DFT results

With HSE06+D3(BJ), we obtain for Ti2S4Br3Cl (space group P1) a calculated bandgap energy of 1.8 eV.
Calculations on SnGe3Si6 (space group I-4m2) ([110] axis strained uniaxially by -1%) with r2SCAN yield a calculated bandgap energy of 0.5 eV.
Calculations on Ti4HfSe10 (space group P-3m1) (fixed HfZr4Se10 cell) with HSE06 yield a calculated bandgap energy of 0.7 eV.
With SCAN, we obtain for gamma-CuBr (space group F-43m) (under an applied pressure of 1 GPa) a calculated bandgap energy of 0.9 eV. Experiment gives CuBr (γ, F-43m) at ambient pressure a band gap of 2.91 eV (298 K, direct).
Calculations on PdCuSc2 (space group Fm-3m) with SCAN yield a calculated bandgap energy of 0.0 eV.
Calculations on MgCdZn2Te2S2 (space group P2) with evGW@r2SCAN yield a calculated bandgap energy of 2.3 eV.
Calculations on CaSrO2 (space group P-4m2) with MS-B86bl yield a calculated bandgap energy of 2.9 eV.
Calculations on In5Sr (space group P6/mmm) with mBEEF yield a calculated bandgap energy of 0.0 eV.
With HSE06, we obtain for Ca4Te3O (space group Pm-3m) a calculated bandgap energy of 2.4 eV.
Calculations on PbCdTl2Br6 (space group R3) with MS0 yield a calculated bandgap energy of 2.6 eV.
Calculations on Ti2BiNaO6 (space group Imm2) with HSE06 yield a calculated bandgap energy of 3.7 eV. In the lab, Bi0.5Na0.5TiO3 (rhombohedral perovskite, R3c) shows a band gap of 3.3 eV.
Calculations on InRb2CsI6 (space group R3) (fixed CsRb2YI6 cell) with GW (G0W0@HSE06) yield a calculated bandgap energy of 4.2 eV.